Computed values

AlB₄N₅ (I4̄) (+1.5% (001) biaxial strain) was studied in hybrid DFT (HSE06), where its calculated band gap equals 5.25 eV.
Within MACE-MPA-0 (machine-learned potential), Ag₃TiTe₄ (P4̄3m) is found to have a volume of 34.9 Å³ per atom.
Within DFT-PBEsol, orthorhombic BaSi₂ (Pnma) ((010) plane strained biaxially by +1.6%, remaining dimensions unchanged) (remark: doubtful) is found to have a mean electronic relative permittivity of 13.18 and a long-wavelength refractive index (mean over directions) of 3.631.
Within DFT-PBEsol, V₂Te (I4/mmm) is found to have a formation energy of 0.04 eV per atom.
Within B1WC, Al₄NP₃ (P3m1) is found to have a calculated band gap of 1.35 eV.
Within rVV10, BiSBr (P21/m) (+0.8% biaxial strain in the (100) plane) (remark: without LO-TO splitting) is found to have a highest zone-center phonon of 246 cm⁻¹. When BiSBr (Pnma) is measured, the highest zone-centre phonon is 287 cm⁻¹ (at room temperature, by Raman spectroscopy, on crystals).
Within EAM (force field), CuAg (Pm3̄m) is found to have a volume of 14.8 Å³ per atom.
Al₃Ti₃Si₂C₄ (P3̄m1) was studied in r²SCAN+SOC, where its volume equals 11.9 Å³ per atom.
CrTiNa₂S₄ (P2/m) was studied in DFT-PBEsol (remark: doubtful), where its calculated band gap equals 0.00 eV.
Ga₆HfMg (P4/mmm) was studied in DFT (r2SCAN), where its resistivity from phonons at 300 K (in the basal plane) equals 19.96 μΩ cm, its resistivity from phonons at 300 K (along c) equals 19.04 μΩ cm, its electron-phonon coupling constant λ equals 0.656 and its electrons' mean free path at 300 K equals 6.464 nm.
InAu₅Sb (P4/mmm) was studied in PET-OMat-S (machine-learned potential), where its lowest optical phonon at the zone centre (negative if imaginary) equals 24.90 cm⁻¹.
Within DFT (r2SCAN), TiTa₂Si₃C₆ (P3m1) (sheared by +1.2% between the [0001] and [112̄0] axes) (remark: without LO-TO splitting) is found to have a highest zone-center phonon of 786 cm⁻¹.